According to HISS, a (0 0 1)-oriented orthorhombic YPd2Ga surface (space group #62) (thickness t = 8.3 Å) has an electronic DOS in a window of about ±0.2 eV centered on the Fermi energy of 0.403 states/eV per atom.

At the DFT-r2SCAN level, a (0 0 1)-oriented orthorhombic CoNi2 surface (space group #71) (thickness t = 14.7 Å) shows an electronic DOS in a window of about ±0.2 eV centered on the Fermi energy of 0.850 states/eV per atom, a spin polarization near EF of -68.48 % and a maximum spin magnetic moment on a single atom of 1.942 Bohr magnetons.

At the DFT-r2SCAN level, a (1 1 0)-oriented cubic CaYAuSn surface (space group #216) (thickness t = 7.8 Å) (remark: doubtful) shows an electronic DOS in a window of about ±0.2 eV centered on the Fermi energy of 0.329 states/eV per atom.

At the DFT-HSE06 level, MgRu2Ge2 (space group I4/mmm) shows an electronic DOS in a window of about ±0.2 eV centered on the Fermi energy of 0.129 states/eV per atom.

According to DFT-PBEsol, CeScSi (space group I4/mmm) has an electronic DOS in a window of about ±0.2 eV centered on the Fermi energy of 3.071 states/eV per atom, a spin polarization near EF of 49.10 % and a maximum spin magnetic moment on a single atom of 0.678 Bohr magnetons. In the lab, CeScSi (P-1) shows an ordered moment of 1.51 μB (for Ce, 1.5 K, neutron powder diffraction).

According to DFT-r2SCAN, a (1 1 0)-oriented tetragonal Zr4PtCu surface (space group #123) (thickness t = 4.6 Å) has an electronic DOS in a window of about ±0.2 eV centered on the Fermi energy of 1.127 states/eV per atom.

At the HISS level, a (1 0 1)-oriented tetragonal Ca4PdAg surface (space group #124) (thickness t = 9.5 Å) shows an electronic DOS in a window of about ±0.2 eV centered on the Fermi energy of 0.540 states/eV per atom.

At the optB88-vdW level, a (110) film of Sr2Cu (about 8 Å thick) shows an electronic DOS in a window of about ±0.2 eV centered on the Fermi energy of 1.007 states/eV per atom.

According to DFT (LDA), a (010) slab of Ti3Ir2NiIn2Al (film thickness ~13 Å, plane indexed on the ordered lattice, Ga replacing the outermost In atoms) has an electronic DOS in a window of about ±0.2 eV centered on the Fermi energy of 0.721 states/eV per atom.

According to DFT-r2SCAN, a (1 1 0)-oriented tetragonal Sc4AsSe4 surface (space group #87) (thickness t = 12.0 Å) has an electronic DOS in a window of about ±0.2 eV centered on the Fermi energy of 0.315 states/eV per atom.

According to DFT-PBEsol, Ru3Ir3Co (space group R3m) has an electronic DOS in a window of about ±0.2 eV centered on the Fermi energy of 1.000 states/eV per atom, a spin polarization near EF of -9.39 % and a maximum spin magnetic moment on a single atom of 1.518 Bohr magnetons.

According to DFT-r2SCAN, a (0 0 1)-oriented tetragonal NaPoSe2 surface (space group #141) (thickness t = 11.9 Å) has an electronic DOS in a window of about ±0.2 eV centered on the Fermi energy of 0.226 states/eV per atom.

According to optB88-vdW, a (0 1 0)-oriented monoclinic SrN surface (space group #12) (thickness t = 9.3 Å) has an electronic DOS in a window of about ±0.2 eV centered on the Fermi energy of 0.494 states/eV per atom.

According to DFT-PBEsol, the (11-20) surface of La2SbSe (space group R-3m) (11.1 Å film) has an electronic DOS in a window of about ±0.2 eV centered on the Fermi energy of 0.507 states/eV per atom.

At the r2SCAN+SOC level, the (11-20) surface of TiTaAlN (space group P-6m2) (6.0 Å film) shows an electronic DOS in a window of about ±0.2 eV centered on the Fermi energy of 0.559 states/eV per atom.

According to r2SCAN+SOC, a (10-10)-oriented hexagonal LuIrSn surface (space group #189) (thickness t = 12.9 Å) (remark: doubtful) has an electronic DOS in a window of about ±0.2 eV centered on the Fermi energy of 0.600 states/eV per atom.

According to DFT-r2SCAN, the (100) surface of LaNiCuSi2 (space group P4/nmm) (8.2 Å film) has an electronic DOS in a window of about ±0.2 eV centered on the Fermi energy of 0.585 states/eV per atom.

According to HSEsol, tetragonal WPtAu (space group #129) has an electronic DOS in a window of about ±0.2 eV centered on the Fermi energy of 0.356 states/eV per atom.

At the DFT-PBEsol level, tetragonal NbIr2Cu (space group #139) shows an electronic DOS in a window of about ±0.2 eV centered on the Fermi energy of 0.587 states/eV per atom and a Fermi-surface average of vF of 5.013 10⁵ m/s.

At the TASK level, a (1 0 1)-oriented tetragonal WGe2 surface (space group #139) (thickness t = 12.3 Å) shows an electronic DOS in a window of about ±0.2 eV centered on the Fermi energy of 0.360 states/eV per atom.

At the DFT-r2SCAN level, a (1 1 0)-oriented tetragonal La2ZnIn surface (space group #123) (thickness t = 5.3 Å) (remark: doubtful: the cells may differ in a second way, such as a distortion that only some of them made, so their differences needn't come from the stated change) shows an electronic DOS in a window of about ±0.2 eV centered on the Fermi energy of 1.175 states/eV per atom.

At the r2SCAN+D3(BJ) level, a (1 1 0)-oriented tetragonal Ca4YSe5 surface (space group #139) (thickness t = 11.6 Å) shows an electronic DOS in a window of about ±0.2 eV centered on the Fermi energy of 0.172 states/eV per atom.

According to DFT-r2SCAN, the (001) surface of FeIr2 (space group C2/m) (12.1 Å film) (remark: not the ground state) has an electronic DOS in a window of about ±0.2 eV centered on the Fermi energy of 0.971 states/eV per atom, a spin polarization near EF of -4.35 % and a maximum spin magnetic moment on a single atom of 3.365 Bohr magnetons.

According to DFT-HSE06, tetragonal La2Zn2In (space group #127) has an electronic DOS in a window of about ±0.2 eV centered on the Fermi energy of 0.769 states/eV per atom.

At the DFT-r2SCAN level, a (11-20)-oriented trigonal W2TiSiC4 surface (space group #156) (thickness t = 6.4 Å) (remark: doubtful: the cells may differ in a second way, such as a distortion that only some of them made, so their differences needn't come from the stated change) shows an electronic DOS in a window of about ±0.2 eV centered on the Fermi energy of 0.270 states/eV per atom.

At the DFT-HSE06 level, a (0 1 0)-oriented monoclinic La3Co2Ga3 surface (space group #12) (thickness t = 8.7 Å) shows an electronic DOS in a window of about ±0.2 eV centered on the Fermi energy of 0.525 states/eV per atom.

At the HSEsol level, the (001) surface of NiTi (space group Pnma) (10.1 Å film) shows an electronic DOS in a window of about ±0.2 eV centered on the Fermi energy of 0.629 states/eV per atom.

At the OFR2 level, a (0 1 0)-oriented monoclinic Ga2PSb surface (space group #12) (thickness t = 7.3 Å) (remark: doubtful) shows an electronic DOS in a window of about ±0.2 eV centered on the Fermi energy of 0.382 states/eV per atom.

According to HSE03, FePd2Ni6 (space group C2/m) has an electronic DOS in a window of about ±0.2 eV centered on the Fermi energy of 0.337 states/eV per atom, a spin polarization near EF of -34.71 % and a maximum spin magnetic moment on a single atom of 3.552 Bohr magnetons.

According to HSEsol, cubic Ba2GaSn6 (space group #225) (remark: doubtful) has an electronic DOS in a window of about ±0.2 eV centered on the Fermi energy of 0.338 states/eV per atom.

At the v2-sregTM level, a (0 0 1)-oriented cubic V surface (space group #227) (thickness t = 8.0 Å) shows an electronic DOS in a window of about ±0.2 eV centered on the Fermi energy of 1.146 states/eV per atom.

According to DFT-r2SCAN, the (100) surface of Mo3Al8 (space group C2/m) (9.0 Å film) has an electronic DOS in a window of about ±0.2 eV centered on the Fermi energy of 0.520 states/eV per atom.